triclinic SnS in P-1, #2 | r2SCAN+rVV10 shifted to the HSE06 gap | n(0) 3.51 | clamped-ion dielectric permittivity ε(∞) 12.3 | 589 nm refractive index 4.68 | Δn (long-wavelength limit) 0.338 | Δn at 589 nm 0.676 | lowest photon energy with direct absorption coefficient α_dir ≥ 1 μm⁻¹ 1.63 eV; vs observed: SnS (Pnma): electronic permittivity 14 (single crystal, along c, 300 K, oscillator fit to polarised far-infrared reflectivity); SnS (orthorhombic): refractive index 3.6 (single crystal, infrared, extrapolated to zero wavelength, excluding lattice and free-carrier parts, infrared reflection)
triclinic Ag2CuHgCl6 in P1, #1 | r2SCAN+rVV10 shifted to the HSE06 gap | computed absorption threshold measured from the band-gap energy 0.11 eV | lowest photon energy with direct absorption coefficient α_dir ≥ 10 μm⁻¹ 2.23 eV | direct absorption coefficient at 589 nm 0.00 per μm | photovoltaic efficiency limit of a 0.5 μm film from direct optical transitions 18.1 %
cubic Sr2NiCmO6 in Fm-3m, #225 | r2SCAN+U | absolute difference between majority- and minority-spin VBM energies 0.53 eV | opposite-spin conduction band edge above the CBM 2.41 eV
triclinic C32H30N10O4S2 in P-1, #2 | r2SCAN+rVV10 | effective mass of holes at 6° to the b-axis 14 m₀ | hole effective mass at 20° from the normal to the ab plane 32 m₀
hexagonal Be3Al2Si6O18 in P6/mcc, #192 | r2SCAN shifted to the HSE06 gap | n(0) 1.54 | clamped-ion dielectric permittivity ε(∞) 2.36 | 589 nm refractive index 1.54 | Δn (long-wavelength limit) 0.003 | Δn at 589 nm 0.003 | Abbe number (ν_d) 91; vs observed: refractive index 1.57 (beryl, at 589 nm, single value listed), size of the birefringence 0.006 (beryl, aquamarine and emerald)
CaPd6Zn5 in Cmmm | DFT-r2SCAN | calcium electric field gradient (V_zz) -0.69 ×10²¹ V/m² | asymmetry parameter of the electric field gradient at Ca 0.22 | absolute value of the nuclear quadrupole coupling constant of calcium 0.685 MHz | highest NQR transition frequency for Ca 0.146 MHz
NiPdSi in P-62m | DFT-r2SCAN | Ni–Si nearest-neighbor distance 2.31 Å | Pd–Si nearest-neighbor distance 2.44 Å
triclinic K2Mn(SO4)2·2H2O in P-1, #2 | r2SCAN+U | effective mass m_n* for electrons 23° away from [01−1] 0.51 m₀ | effective mass m_n* for electrons 22° away from [1−1−1] 0.52 m₀ | effective mass m_n* for electrons 12° away from [110] 0.57 m₀
monoclinic Ca2Fe2Ge2N in C2/m, #12 | DFT-r2SCAN | atomic volume 16.9 Å^3/atom
triclinic Fr8CmO6 in P-1, #2 | r2SCAN+rVV10 | computed band gap 0.57 eV
DyZnGa in P63/mmc | DFT-r2SCAN | B_0 82 GPa
tetragonal MgHfIrPt in I-4m2, #119 | DFT-r2SCAN | mean Mg Bader volume 5.1 Å3 | mean Hf Bader volume 12.3 Å3 | mean Ir Bader volume 24.3 Å3 | mean Pt Bader volume 23.8 Å3
tetragonal Ca3YSn12 in P4/mmm, #123 | DFT-r2SCAN | atomic volume 26.4 Å^3/atom
orthorhombic Hf3GeAs2 in Immm, #71 | DFT-r2SCAN | average interband ε₂ between 800 and 2500 nm 9.3
trigonal Sr3Ni2Zn2As4 in P-3m1, #164 | DFT-r2SCAN | spin polarization of the current -10 %
monoclinic Tl3Ce2YS6 in C2/m, #12 | r2SCAN+rVV10 | average Tl Bader charge 0.60 e | average Ce Bader charge 1.87 e | average Y Bader charge 2.02 e | average S Bader charge -1.26 e
triclinic KFe(HSO4)(SO4)·2H2O in P1, #1 | r2SCAN+U shifted to the HSE06 gap | n(0) 1.57 | clamped-ion dielectric permittivity ε(∞) 2.46 | 589 nm refractive index 1.58 | Δn (long-wavelength limit) 0.025 | Δn at 589 nm 0.026 | Abbe number (ν_d) 72
tetragonal Mg4ZrPt5 in P4/mmm, #123 | DFT-r2SCAN (remark: metallic, and in good metals electrons carry most of the heat) | K/G 2.52 | P-wave velocity V_P 4.15 km/s | transverse wave speed c_T 2.11 km/s | average speed of sound 2.37 km/s | Debye temp. 280 K | theoretical minimum κ_L 0.73 W/m·K
tetragonal Rb4OBr2 in I4/mmm, #139 | r2SCAN+rVV10 | B_0 17 GPa
tetragonal Ir2PdAl3 in P4/mmm, #123 | DFT-r2SCAN | Ir–Al nearest-neighbor distance 2.59 Å | Pd–Al nearest-neighbor distance 2.66 Å
tetragonal Mg3Ir4Al in P4/mmm, #123 | DFT-r2SCAN | aluminum electric field gradient (V_zz) -0.41 ×10²¹ V/m² | asymmetry parameter of the electric field gradient at Al 0.00 | absolute value of the nuclear quadrupole coupling constant of aluminum 1.47 MHz | highest NQR transition frequency for Al 0.440 MHz
BaIn3Bi4 in C2/m | r2SCAN+rVV10 | Drude plasma energy ħΩ_p 4.12 eV | RMS Fermi velocity 7.08 ×10⁵ m/s | resistivity–mean free path product (ρλ) 21.9 ×10⁻¹⁶ Ω m² | lowest free-carrier plasma energy 3.27 eV | largest principal value of ω_p 4.85 eV | resistivity–mean free path product along the best axis 16.7 ×10⁻¹⁶ Ω m²
tetragonal Zr4Fe3Ru in P4/mmm, #123 | DFT-r2SCAN | B_0 144 GPa
hexagonal Sr2AuGa3 in P-6m2, #187 | DFT-r2SCAN | incompressibility K 44.5 GPa